Calculations on C14H8O2 in No. 14 (under 0.5 GPa pressure) with r2SCAN0 yield a computed band gap of 4.05 eV.

With r2SCAN50, we obtain for PtZr3S6Se2 in No. 166 (uniaxial strain ∥ [0001]: +1.6%, transverse dimensions constant) a computed band gap of 3.34 eV.

With HSE06 hybrid DFT, we obtain for Ag2CdSiSe2Te2 in No. 7 a computed band gap of 1.03 eV.

Calculations on WReS4 in No. 164 with HSEsol yield a computed band gap of 0.00 eV.

Calculations on InRhCo2C in No. 123 with PBEsol+SOC yield a computed band gap of 0.00 eV.

With HSE06 hybrid DFT, we obtain for PbGe2Cl6 in No. 12 a computed band gap of 3.65 eV.

Calculations on Rh2Al2Si in No. 164 with mBEEF yield a computed band gap of 0.00 eV.

With SOGGA11-X, we obtain for CuF3 in C2/m a computed band gap of 5.63 eV.

Calculations on SbS2H in No. 160 with r2SCAN+D3(BJ) yield a computed band gap of 0.00 eV.

With HSE06 hybrid DFT, we obtain for MoNiAg2Al6 in No. 38 (uniaxial strain ∥ [100]: -3%, transverse dimensions constant) a computed band gap of 0.00 eV.

With DSH, we obtain for Ca2ZrO4 in No. 139 a computed band gap of 5.92 eV.

Calculations on Mn3PtPd2 in No. 123 with PBEsol+DMFT (remark: not the ground state) yield a computed band gap of 0.00 eV.

Calculations on In2O3 in No. 12 (biaxially strained by -3% in the (001) plane) with GW (G0W0 from r2SCAN) yield a computed band gap of 1.94 eV. In the lab, unstrained In2O3 (phase not stated) shows an optical gap of 3.7 eV (direct).

Calculations on C8H6N2S6 in No. 14 with r2SCAN meta-GGA yield a computed band gap of 0.81 eV.

Calculations on Hf2ZrNbO8 in No. 111 with r2SCAN meta-GGA yield a computed band gap of 0.00 eV.

Calculations on MgAl2GeO6 in No. 164 with GW (G0W0 from HSE06) yield a computed band gap of 3.32 eV.

Calculations on BiSbTe in No. 62 with HSE06 hybrid DFT yield a computed band gap of 0.34 eV.

Calculations on CuAgAs2N4 in No. 82 with r2SCAN meta-GGA yield a computed band gap of 0.16 eV.

Calculations on PtS2 in P-3m1 (on the lattice of NiS2) with M06-SX yield a computed band gap of 0.65 eV. Experiment gives unstrained PtS2 (phase not stated) a band gap of 1.03 eV (indirect).

Calculations on SrRuO3 in No. 74 with vdW-DF-C09 yield a computed band gap of 0.00 eV. As measured, SrRuO3 (Pnma) has a band gap of 0 eV (a metal, no gap).

With HSE06 hybrid DFT, we obtain for Sc2Rh4Zn2B in No. 139 a computed band gap of 0.00 eV.

Calculations on MgGeF6 in No. 163 (at the lattice parameters of MgTiF6) with MN12-SX yield a computed band gap of 8.29 eV.

Calculations on MnAl in No. 221 (biaxially strained by +1.6% in the (001) plane) with DFT-LDA yield a computed band gap of 0.00 eV.

Calculations on La4Ni6Au2SiGe7 in No. 121 (biaxially strained by -1% in the (001) plane) with HSE06 hybrid DFT yield a computed band gap of 0.00 eV.

With revM06, we obtain for B8 BaO (biaxially strained by -0.8% in the (11-20) plane) a computed band gap of 5.40 eV. In experiments on unstrained BaO (Fm-3m), the band gap is 4.2 eV (single crystal).

Calculations on Si2GeC3 in No. 8 (biaxially strained by -0.8% in the (100) plane) with rSCAN yield a computed band gap of 1.98 eV.

Calculations on UNi2Ge2 in I4/mmm with HSE06 hybrid DFT (remark: not the ground state) yield a computed band gap of 0.00 eV. In experiments on it, the band gap is 0 eV (ThCr2Si2 type, a metal, no gap).

Calculations on Hf4SnS6Se4 in No. 156 (under 0.5 GPa pressure) with optB88-vdW yield a computed band gap of 0.59 eV.

Calculations on K4AuI2Cl in No. 10 with DD-PBE0 yield a computed band gap of 4.85 eV.

With PBEsol+DMFT, we obtain for PdAlCl6 in No. 2 (at the lattice parameters of PdGaCl6) a computed band gap of 0.41 eV.

Calculations on Y6Co4AgAu in I4/mmm with HSEsol yield a computed band gap of 0.00 eV.

Calculations on SnBiSe3 in No. 148 (biaxially strained by -0.8% in the (0001) plane) with vdW-DF2 yield a computed band gap of 0.00 eV.